Simulation summary

Calculations on HfTi2C2 (P3m1) (at 2.5 GPa) with PBEsol yield a D(E) averaged from about 0.2 eV below to about 0.2 eV above E$_F$ of 0.366 states/eV per atom. Calculations on Cu$_5$WSi$_4$ (P4/mmm) with PBEsol (remark: doubtful) yield a D(E) averaged from about 0.2 eV below to about 0.2 eV above E$_F$ of 0.467 states/eV per atom. Calculations on Mo$_2$Al$_3$ (I4/mmm) (biaxially strained by +2.4% in the (001) plane) with r2SCAN yield a D(E) averaged from about 0.2 eV below to about 0.2 eV above E$_F$ of 0.446 states/eV per atom, an energy relative to the unstrained structure of 12.45 meV atom⁻¹ and a half-trace of the in-plane stress tensor (compression negative) of 5.657 GPa. With LAK, we obtain for Ag3Cu2NiIn2 (R3m) (at 20 GPa) a D(E) averaged from about 0.2 eV below to about 0.2 eV above E$_F$ of 0.253 states/eV per atom. With HSE06, we obtain for Sr$_5$Ag (P4/mmm) (biaxially strained by +2% in the (100) plane) a D(E) averaged from about 0.2 eV below to about 0.2 eV above E$_F$ of 0.984 states/eV per atom and a half-trace of the in-plane stress tensor (compression negative) of 0.606 GPa. Calculations on KOsOBr$_4$ (C2/m) (uniaxial strain ε = -0.8% along [001]) with MS-PBEl yield a D(E) averaged from about 0.2 eV below to about 0.2 eV above E$_F$ of 0.942 states/eV per atom. Calculations on PtPd$_6$Hg (P4/mmm) with TPSS yield a D(E) averaged from about 0.2 eV below to about 0.2 eV above E$_F$ of 1.627 states/eV per atom. With LAK, we obtain for Ni$_3$N$_2$ (R$\bar{3}$c) a D(E) averaged from about 0.2 eV below to about 0.2 eV above E$_F$ of 0.983 states/eV per atom. With vdW-DF3-opt2, we obtain for SrRuO$_3$ (P6$_3$mc) (15 GPa) a D(E) averaged from about 0.2 eV below to about 0.2 eV above E$_F$ of 0.681 states/eV per atom. Calculations on A15 Cr$_3$Si (biaxially strained by +2% in the (001) plane) with PBEsol yield a D(E) averaged from about 0.2 eV below to about 0.2 eV above E$_F$ of 0.716 states/eV per atom, an energy relative to the unstrained structure of 14.29 meV atom⁻¹ and a half-trace of the in-plane stress tensor (compression negative) of 10.55 GPa. With r2SCAN, we obtain for MoC$_2$ (P6/mmm) (at the lattice parameters of MoB$_2$) a D(E) averaged from about 0.2 eV below to about 0.2 eV above E$_F$ of 0.682 states/eV per atom and an avg. Fermi velocity v$_F$ of 6.116 10⁵ m/s. Calculations on V$_3$Cr$_3$Ge$_2$ (R32) with MS1 yield a D(E) averaged from about 0.2 eV below to about 0.2 eV above E$_F$ of 0.496 states/eV per atom. With r2SCAN+SOC, we obtain for Ag$_5$Cu$_3$ (P2/m) (biaxially strained by -0.8% in the (001) plane) a D(E) averaged from about 0.2 eV below to about 0.2 eV above E$_F$ of 0.289 states/eV per atom. Calculations on Cr$_2$B (I4/mcm) (biaxially strained by +1% in the (001) plane) with LDA yield a D(E) averaged from about 0.2 eV below to about 0.2 eV above E$_F$ of 0.944 states/eV per atom. With MS-B86bl, we obtain for γ-FeSi$_2$ (biaxially strained by +1.5% in the (111) plane) a D(E) averaged from about 0.2 eV below to about 0.2 eV above E$_F$ of 0.852 states/eV per atom, an avg. Fermi velocity v$_F$ of 4.127 10⁵ m/s, an energy relative to the unstrained structure of 3.378 meV atom⁻¹ and a half-trace of the in-plane stress tensor (compression negative) of 2.802 GPa. Calculations on Ni3P2 (P-4m2) (+1% uniaxial strain along [100]) with PBEsol yield a D(E) averaged from about 0.2 eV below to about 0.2 eV above E$_F$ of 0.726 states/eV per atom, an energy relative to the unstrained structure of 0.305 meV atom⁻¹ and a σ (uniaxial, tension positive) of 0.638 GPa. With TPSS, we obtain for MgSc2HfO (P4/mmm) a D(E) averaged from about 0.2 eV below to about 0.2 eV above E$_F$ of 0.609 states/eV per atom. With rVV10, we obtain for UAu$_2$ (Cmcm) a D(E) averaged from about 0.2 eV below to about 0.2 eV above E$_F$ of 1.993 states/eV per atom, a spin polarization near the Fermi level of 66.12 % and a largest local magnetic moment (spin contribution) of 2.221 μB. In the lab, UAu2 (P6/mmm) shows an ordered moment of 1 μB (for U, 2 K, magnetometry and neutron diffraction). Calculations on BaSbAs2 (C2/m) (+6.75% shear strain between [010] and [100]) with LDA yield a D(E) averaged from about 0.2 eV below to about 0.2 eV above E$_F$ of 0.113 states/eV per atom. Calculations on Ti$_2$Co$_4$GeAl (P4/mmm) with OFR2 yield a D(E) averaged from about 0.2 eV below to about 0.2 eV above E$_F$ of 0.401 states/eV per atom, a spin polarization near the Fermi level of 89.73 % and a largest local magnetic moment (spin contribution) of 0.884 μB. With SOGGA, we obtain for IrGe (Pnma) (12 GPa) a D(E) averaged from about 0.2 eV below to about 0.2 eV above E$_F$ of 0.476 states/eV per atom. Calculations on AgTlVF$_6$ (F$\bar{4}$3m) with LDA+U yield a D(E) averaged from about 0.2 eV below to about 0.2 eV above E$_F$ of 0.908 states/eV per atom, a spin polarization near the Fermi level of 100 % and a largest local magnetic moment (spin contribution) of 1.067 μB. Calculations on SnSTe (Aem2) with BEEF-vdW yield a D(E) averaged from about 0.2 eV below to about 0.2 eV above E$_F$ of 0.313 states/eV per atom. Calculations on CeCoSi (P4/nmm) with LDA yield a D(E) averaged from about 0.2 eV below to about 0.2 eV above E$_F$ of 2.311 states/eV per atom, a spin polarization near the Fermi level of 56.12 % and a largest local magnetic moment (spin contribution) of 0.478 μB. With PBEsol, we obtain for α-TiPt (biaxially strained by +2% in the (100) plane) a D(E) averaged from about 0.2 eV below to about 0.2 eV above E$_F$ of 1.102 states/eV per atom, an avg. Fermi velocity v$_F$ of 2.931 10⁵ m/s, an energy relative to the unstrained structure of 12.09 meV atom⁻¹ and a half-trace of the in-plane stress tensor (compression negative) of 6.177 GPa. Calculations on α-WB (I41/amd) (+1% biaxial strain in the (110) plane) with r2SCAN+rVV10 yield a D(E) averaged from about 0.2 eV below to about 0.2 eV above E$_F$ of 0.288 states/eV per atom. Calculations on WCo$_2$Cu (I4/mmm) with PBEsol yield a D(E) averaged from about 0.2 eV below to about 0.2 eV above E$_F$ of 0.551 states/eV per atom, an avg. Fermi velocity v$_F$ of 3.900 10⁵ m/s, a G$_{VRH}$ of 118.5 GPa, a VRH Young's modulus of 311.5 GPa, a single-crystal elastic constant C11 of 366.7 GPa and a single-crystal elastic constant C12 of 223.7 GPa. Calculations on IrB (Cmcm) (biaxially strained by -1.5% in the (010) plane) with M11-L yield a D(E) averaged from about 0.2 eV below to about 0.2 eV above E$_F$ of 0.130 states/eV per atom. Calculations on Mn$_3$Sn (Fm$\bar{3}$m) with PBEsol (remark: not the ground state) yield a D(E) averaged from about 0.2 eV below to about 0.2 eV above E$_F$ of 1.271 states/eV per atom, an avg. Fermi velocity v$_F$ of 1.535 10⁵ m/s, a spin polarization near the Fermi level of 22.31 %, a largest local magnetic moment (spin contribution) of 2.586 μB and a ΔE (vs. P63/mmc phase) of 137.7 meV atom⁻¹. Experiment gives Mn3Sn (hexagonal, AB-stacked breathing kagome, P63/mmc) an ordered moment of 3 μB (for Mn, neutron diffraction). Calculations on VRh (Cmmm) (uniaxial strain ε = -2.25% along [010]) with vdW-DF3-opt2 yield a D(E) averaged from about 0.2 eV below to about 0.2 eV above E$_F$ of 0.821 states/eV per atom and an avg. Fermi velocity v$_F$ of 2.690 10⁵ m/s. Calculations on Cr3Al4 (I4/mmm) (-1.6% biaxial strain in the (001) plane) with SCAN+rVV10 yield a D(E) averaged from about 0.2 eV below to about 0.2 eV above E$_F$ of 0.326 states/eV per atom, a spin polarization near the Fermi level of -19.10 % and a largest local magnetic moment (spin contribution) of 2.211 μB. Calculations on CsRbBi3 (Fmmm) (on the lattice of CsKBi3) with r2SCAN yield a D(E) averaged from about 0.2 eV below to about 0.2 eV above E$_F$ of 0.201 states/eV per atom.